Computed values

When Zn4OTe3 (P-43m, no. 215) (+1.5% biaxial strain in the (001) plane) is calculated with DFT (PBEsol) (remark: without LO-TO splitting), the highest phonon wavenumber at q = 0 (without LO–TO splitting) is 333 cm-1.

When CaSn2 (P-3m1, no. 164) (+1.5% uniaxial strain along [11-20]) is calculated with DFT (PBEsol), the E(ε) − E(0) is 0.386 meV per atom and the tension-positive uniaxial stress is 0.417 GPa.

We ran MS1 on Ru2AlNi (Pmm2) and found that its mean density of states in a window of roughly ±0.2 eV centred on EF is 0.591 states/eV per atom and its Fermi velocity averaged over the Fermi surface is 3.523 10⁵ m/s.

We ran DFT (PBEsol) on ordered PbSi0.5Ge1.5 (Cm, no. 8) (remark: without LO-TO splitting) and found that its highest phonon wavenumber at q = 0 (without LO–TO splitting) is 359 cm-1.

We ran DFT (PBEsol) on VRuCuZn (F-43m, no. 216) and found that its lowest q = 0 optical phonon frequency ν_opt (minus sign if imaginary) is 164.3 cm-1.

When CaPdSb2O6 (R3, no. 146) is calculated with DFT (PBEsol), the c33 is 47.15 GPa, the c44 is 18.66 GPa, the Poisson's ratio (Voigt–Reuss–Hill average) is 0.311, the polycrystalline longitudinal sound velocity is 3.734 km/s, the transverse acoustic velocity vT in polycrystalline form is 1.954 km/s and the θD from elastic constants is 268.9 K.

When W2Al2S3O5 (P1, no. 1) is calculated with PET-OMAD-S (machine-learned potential), the isotropic shear modulus μ (Hill approximation) is 67.10 GPa, the VRH Young's modulus is 175.4 GPa, the maximum zone-centre phonon frequency ω_max of the modelled cell is 812.4 cm-1, the WAlO4–WAlS4 mixing energy (P21/c endmembers as reference) is 168.1 meV per atom, the Poisson's ratio (Voigt–Reuss–Hill average) is 0.307 and the polycrystalline longitudinal sound velocity is 6.159 km/s.

We ran HSE06 hybrid DFT on GaSbS2 (P2/c, no. 13) and found that its calculated Eg is 0.00 eV.

When Cs2LiIrBr6 (P-3m1, no. 164) is calculated with DFT (PBEsol) (remark: doubtful), the mh* (harmonic average over directions) is 2.103 mₑ.

When BeZn2S3 (Imm2, no. 44) (at 6 GPa) is calculated with r2SCAN meta-GGA, the calculated Eg is 3.38 eV.

When caesium nitrite (Imm2, no. 44) is calculated with Hartree-Fock (remark: without LO-TO splitting), the highest phonon wavenumber at q = 0 (without LO–TO splitting) is 1586 cm-1.

When SrLa2S2F4 (I4/mmm, no. 139) (-0.5% biaxial strain in the (001) plane) is calculated with HSE06 hybrid DFT, the unit-cell parameter a is 4.034 Å, the length of lattice vector c is 19.88 Å, the mass per unit volume is 5.191 g cm⁻³, the average nearest-neighbor distance is 2.608 Å, the shortest S–X distance (X in the first shell) is 2.926 Å and the longest S bond length in the first coordination shell is 3.191 Å.

When zinc-blende ZnS (F-43m, no. 216) is calculated with AK13, the orientationally averaged electronic relative permittivity εr,∞ is 4.798, the n∞ (orientational average) is 2.191 and the refractive index difference ne − no is 0.000. In the lab, it shows an electronic permittivity of 5.13 and a refractive index of 2.4 (cubic, at 632 nm, 298 K). In the lab, ZnS (wurtzite, P63mc) shows a size of the birefringence of 0.02.

When NiCo2SiGe (P-6m2, no. 187) is calculated with PET-OMat-S (machine-learned potential), the formation enthalpy is -0.27 eV/atom.

We ran DFT (PBEsol) on beryllium monoxide (P4_2/mnm, no. 136) and found that its formation enthalpy is -2.81 eV/atom. Experimentally, BeO (wurtzite, P63mc) has a formation enthalpy of -609.6 kJ/mol, or -3.159 eV/atom (298 K).

We ran PET-MAD-S 1.6 (machine-learned potential) on MgLa4Ga (P4/mmm, no. 123) and found that its c44 is 23.47 GPa, its Poisson's ratio (Voigt–Reuss–Hill average) is 0.335, its polycrystalline longitudinal sound velocity is 2.742 km/s, its transverse acoustic velocity vT in polycrystalline form is 1.366 km/s and its θD from elastic constants is 145.4 K.